Simulation summary

tetragonal Mg1 N2 Zr1 (I4<sub>1</sub>/amd) / r²SCAN / mean atomic volume: 11.4 Å³/atom
orthorhombic B3 Mo2 Pd1 (Cmcm) / r²SCAN / mean atomic volume: 10.3 Å³/atom
orthorhombic Cu1 La1 Zn3 (Cmcm) / r²SCAN / mean atomic volume: 18.7 Å³/atom
orthorhombic Ag1 As2 Cr1 K4 (Pmma) / r²SCAN / mean atomic volume: 30.0 Å³/atom
hexagonal Li1 Nb2 Se6 Ta1 (P6<sub>3</sub>22) / r²SCAN+rVV10 / mean atomic volume: 20.9 Å³/atom
tetragonal Cl6 Hg1 Pd1 Rb2 (I4/mmm) / r²SCAN+rVV10 / mean atomic volume: 27.9 Å³/atom
tetragonal Be1 O8 Si1 V2 (P-4) / r²SCAN / mean atomic volume: 17.2 Å³/atom
cubic F6 In1 Rb2 Tl1 (Fm-3m) / HSE06 / mean atomic volume: 21.0 Å³/atom
tetragonal Ge2 Mn2 Y1 (I4/mmm) / PBEsol / mean atomic volume: 16.1 Å³/atom
rhombohedral Cd1 Co3 Ni1 O8 (R-3m) / r²SCAN+U / mean atomic volume: 11.8 Å³/atom
orthorhombic Ca2 O4 Zr1 (Pbam) / r²SCAN / mean atomic volume: 13.2 Å³/atom
monoclinic lithium magnesium orthosilicate (P2/m) / r²SCAN / mean atomic volume: 8.1 Å³/atom [experimental value: Li2MgSiO4 (P21/c): volume = 10.51 Å³/atom (diffraction)]
orthorhombic aluminum oxyfluoride (Pmmn) / r²SCAN+rVV10 / mean atomic volume: 9.7 Å³/atom
hexagonal Hf1 O4 S1 Sc2 (P6<sub>3</sub>/mmc) / PBE / mean atomic volume: 12.8 Å³/atom
monoclinic Br2 Cl11 P1 (C2) / r²SCAN+D4 / mean atomic volume: 31.3 Å³/atom
(HCl)(AsCl4)(Cl2)Cl (P-1) / r²SCAN+rVV10 / mean atomic volume: 26.4 Å³/atom
Ba3PtI4 (P63/m) / r²SCAN+rVV10 / mean atomic volume: 39.0 Å³/atom
tetragonal Ba4 Hf3 O10 (I4/mmm) / PBE / mean atomic volume: 15.8 Å³/atom
PtS (P42/mmc) / HSEsol / mean atomic volume: 18.2 Å³/atom [experimental value: volume = 18.36 Å³/atom (diffraction)]
orthorhombic As1 Bi1 K2 Pt1 (Amm2) / r²SCAN / mean atomic volume: 31.6 Å³/atom
tetragonal B2 C1 Ce1 Fe2 (I4/mmm), no spin / r²SCAN / mean atomic volume: 11.0 Å³/atom
LiScNiAl3 (Cmcm) / PBE / mean atomic volume: 16.6 Å³/atom
cubic F6 Mn1 Mo1 Rb1 (F-43m) / PBE / mean atomic volume: 16.6 Å³/atom
cubic La6 Ni6 P17 (I-43m) / r²SCAN / mean atomic volume: 18.3 Å³/atom
hexagonal Al1 Au1 Ti1 (P6<sub>3</sub>/mmc) / r²SCAN / mean atomic volume: 16.4 Å³/atom
cubic Rh2 Zn1 Zr1 (Fm-3m) / r²SCAN / mean atomic volume: 15.3 Å³/atom
monoclinic Br8 Lu2 Sn1 (P2) / optB86b-vdW / mean atomic volume: 33.1 Å³/atom
CrTiO3 (R-3) / r²SCAN+rVV10 / mean atomic volume: 10.0 Å³/atom
rhombohedral strontium hafnate (R-3c) / r²SCAN / mean atomic volume: 13.7 Å³/atom
monoclinic Ag2 Bi2 Cs3 Li1 (C2/m) / r²SCAN+rVV10 / mean atomic volume: 38.2 Å³/atom
cubic Ag6 O8 Sr1 (Fm-3m) / r²SCANh / mean atomic volume: 16.6 Å³/atom
monoclinic F7 K1 Pd1 V1 (C2/c) / r²SCAN+U / mean atomic volume: 16.8 Å³/atom